Computed values

r²SCAN+rVV10 gives CdSn3O4 (P4mm) a calculated smallest direct gap of 1.391 eV.
DD-r²SCANH predicts that In3Al3P4As2 (P3m1) (+3% biaxial strain in the (0001) plane, other dimensions held) has a calculated smallest direct gap of 1.658 eV.
vdW-DF3-opt2 gives C6H4F8N2O6 (P-1) (-1% uniaxial strain along [100]) a calculated smallest direct gap of 4.374 eV.
GW (G₀W₀@PBE) gives Cd2SSe (P3m1) a calculated smallest direct gap of 1.524 eV.
QSGW predicts that B1 thallium chloride (-2% biaxial strain in the (110) plane) has a calculated smallest direct gap of 3.963 eV. In experiments on unstrained TlCl (CsCl structure, Pm-3m), the smallest direct gap is 3.41 eV (4.2 K, X6+ to X6-).
LAK gives GaB2As3 (P63mc) (+1% biaxial strain in the (0001) plane) a calculated smallest direct gap of 0.603 eV.
WC gives rhombohedral AgBiSe2 (R-3m) (remark: doubtful: the gap is so narrow that the bands may be crossed or inverted) a calculated smallest direct gap of 0.791 eV.
r²SCAN gives Ca2SiSe4 (P21/m) (on the lattice of Ca2SiS4) a calculated smallest direct gap of 2.300 eV.
HSE gives ordered Sc0.4In0.2Ga0.4N (P-1) a calculated smallest direct gap of 3.052 eV.
MS-PBEl gives Pd2GeS6 (C2/m) a calculated smallest direct gap of 1.058 eV.
SCAN predicts that RbBrF2 (R-3m) has a calculated smallest direct gap of 3.503 eV.
HSE06+D3 predicts that C6H2B2Cl2O4 (P-1) has a calculated smallest direct gap of 4.685 eV.
HSE06+D3(BJ) predicts that MgAl2GeO6 (P-3m1) has a calculated smallest direct gap of 1.575 eV and a median energy of the optical transitions of 12.76 eV.
evGW0@r²SCAN gives germanium carbide (P63/mmc) a calculated smallest direct gap of 1.037 eV.
HSE06+D3(BJ) gives C6H4S4 (P-1) (remark: doubtful: the cell isn't fully relaxed) a calculated smallest direct gap of 2.671 eV and a hole mass (harmonic mean over directions) of 2.402 m_e.
HSE predicts that In4SnSe4 (Pa-3) has a calculated smallest direct gap of 1.616 eV and a hole mass (harmonic mean over directions) of 0.373 m_e. Measurements on it find a band gap of 1.6 eV (powder, diffuse reflectance UV-visible spectroscopy).
EV93 gives C16H11IO (P1) (at 1 GPa) a calculated smallest direct gap of 2.054 eV.
sX-LDA gives B1 barium oxide (+1.5% shear strain between [001] and [110]) a calculated smallest direct gap of 2.823 eV, an energy relative to the unstrained cell of 0.525 meV/atom and a shear stress of 0.551 GPa. Measurements on unstrained BaO (NaCl type, Fm-3m) find a smallest direct gap of 3.98 eV (single crystal, 2 K, direct gap at X point).
HSE06+D3(BJ) gives C14H12O8S4 (P-1) a calculated smallest direct gap of 1.605 eV and a hole mass (harmonic mean over directions) of 2.123 m_e.
BLYP gives Sr3VN3 (Cmcm) (on the lattice of Sr3NbN3) a calculated smallest direct gap of 1.169 eV.
LDA gives antimony oxychloride (P4/nmm) (on the lattice of SbOBr) a calculated smallest direct gap of 2.724 eV.
HSE predicts that SrCu3InSe4 (Ama2) has a calculated smallest direct gap of 1.734 eV.
r²SCAN gives LaAlSe3 (R-3c) a calculated smallest direct gap of 0.982 eV.
r²SCAN predicts that Rb2TeO2F4 (I4/m) (-2.25% uniaxial strain along [100], other dimensions held) has a calculated smallest direct gap of 4.016 eV.
TPSSh predicts that Sb2Se2Te (R-3m) (at 1 GPa) has a calculated smallest direct gap of 0.761 eV.
HSE predicts that Zn2MgSi2O7 (P-421m) has a calculated smallest direct gap of 4.386 eV and a hole mass (harmonic mean over directions) of 4.534 m_e.
GW (G₀W₀@HSE06) gives K4Na2SbBi (P-6m2) (-3.6% uniaxial strain along [1-100], other dimensions held) a calculated smallest direct gap of 0.908 eV.
rVV10 gives antimony pentachloride (P21/c) (at 4 GPa) a calculated smallest direct gap of 1.282 eV.
HSE gives ScPb2TaO6 (P4/mmm) a calculated smallest direct gap of 3.192 eV.
r²SCAN gives orthorhombic zinc germanium nitride (Pna21) (+2% uniaxial strain along [001], other dimensions held) a calculated smallest direct gap of 2.071 eV. In the lab, unstrained ZnGeN2 (orthorhombic, Pna21) shows a band gap of 3.3 eV (direct).
GW (G₀W₀@HSE06) predicts that LaSH (P-6m2) (at 3 GPa) has a calculated smallest direct gap of 3.903 eV.
HSE06@PBE gives LaSn2BiO6 (R-3) (+1% uniaxial strain along [11-20]) a calculated smallest direct gap of 2.383 eV.